La7Ti8Sb8O45(BO3) [P3] was studied in HSE06, where its theoretical band gap equals 4.33 eV.

The (11-20) face of Nb2Ru3Ge2 [R3m] was studied in r2SCAN, where its work function equals 4.31 eV.

Experimentally, InTe (Fm-3m) has a volume of 29.22 Å³/atom (diffraction). tetragonal InTe was studied in r2SCAN, where its volume equals 33.3 Å³ per atom.

Zr2CN [P4/mmm] was studied in r2SCAN, where its volume equals 12.6 Å³ per atom.